Task: estimate the r²SCAN+rVV10 result for ScSiS<sub>3</sub> (P-31m, #162).
Answer: V/N 21.4 Å^3/atom

Task: estimate the DFT (r2SCAN) result for Ti<sub>4</sub>NbN<sub>4</sub> (I4/m, #87) (spin-orbit: if heavy).
Answer: Allen–Dynes logarithmic average frequency 33.2 meV, r2SCAN London penetration depth λ<sub>L</sub> in the clean limit, including any SOC correction 65 nm, intrinsic coherence length ξ<sub>0</sub> (r²SCAN, SOC-corrected where applicable) 125 nm, relative width of the superconducting gap distribution on the Fermi surface in r2SCAN, with any spin-orbit coupling correction 65 % and λ⟨ω²⟩ (r2SCAN, with any SOC correction) 922 meV²

Task: estimate the DFT (PBEsol) result for NaPdAl<sub>4</sub>As<sub>2</sub> (R-3m, #166).
Answer: modulus of rigidity 33 GPa and Young's modulus of elasticity 82 GPa

Task: estimate the r²SCAN+U result for TiWO5 (I4).
Answer: calculated VBM–CBM gap 2.25 eV

Q: What does r²SCANh give for Ni<sub>3</sub>TeO<sub>6</sub> (R3, #146)?
A: The V/N is 10.3 Å^3/atom.
Measurements on Ni3TeO6 (R3) find a volume of 10.37 Å³/atom (292 K, diffraction).

Task: estimate the DFT (r2SCAN) result for GeSi (P6<sub>3</sub>mc, #186).
Answer: modulus of rigidity 64 GPa and Young's modulus of elasticity 153 GPa

Q: What does r²SCAN+rVV10 give for a (101)-oriented Ag<sub>3</sub>AsSe<sub>4</sub> surface (Pmn2<sub>1</sub>, #31)?
A: The E<sub>surf</sub> is 0.39 J/m².

Task: estimate the r²SCAN+U result for Tl<sub>3</sub>MnO<sub>3</sub> (P-1, #2).
Answer: net spin moment 0.00 μB per atom

Task: estimate the r²SCANh result for YAu<sub>8</sub>Sc<sub>7</sub>S<sub>16</sub> (R-3m, #166).
Answer: calculated VBM–CBM gap 2.15 eV

Task: estimate the DFT (r2SCAN) result for Ti<sub>2</sub>ON (R-3m, #166).
Answer: B<sub>0</sub> 252 GPa

Q: What does DFT (r2SCAN) give for Zr<sub>2</sub>Nb<sub>3</sub>Co<sub>4</sub>CuSn<sub>5</sub> (I-4m2, #119)?
A: The energy above the convex hull of competing phases is -13 meV/atom.

Q: What does DFT (r2SCAN) give for ScSi (Pnma, #62)?
A: The mass density is 3.36 g/cc, the energy above the convex hull of competing phases is 6 meV/atom, the atomization energy per atom is 5.21 eV/atom and the density of states at the Fermi energy is 0.45 per eV per atom.
Measurements on ScSi (CrB type, Cmcm) find a density of 3.36 g/cm³.